At the r2SCAN level, rutile O2Sn in P42/mnm shows a theoretical energy gap of 1.73 eV. In experiments on it, the band gap is 3.5 eV (n-type electrode).
At the r2SCAN level, Cr3Ge in Pm-3n (biaxial ε∥ = -3%, (001) plane) shows a theoretical energy gap of 0.00 eV. Experiment gives unstrained Cr3Ge (A15, Pm-3n) a band gap of 0 eV (a metal, no gap).
At the HSE06 level, Ge4Pt4S3Te in R3 shows a theoretical energy gap of 1.02 eV.
According to B3PW91, HfZrBr8 in P2 has a theoretical energy gap of 4.40 eV.
At the r2SCAN level, Ag2Ni3Sn2 in R-3m shows a theoretical energy gap of 0.00 eV.
According to optPBE-vdW, AsP3 in P-3m1 has a theoretical energy gap of 0.18 eV.
According to LDA, pyrite-type F2Mg (external pressure of 4 GPa) has a theoretical energy gap of 7.30 eV. Measurements on F2Mg (P42/mnm) at ambient pressure find a band gap of 12.4 eV (reflectance).
According to HSE12s, Ta2Ru2CN3 in Pmm2 has a theoretical energy gap of 0.00 eV.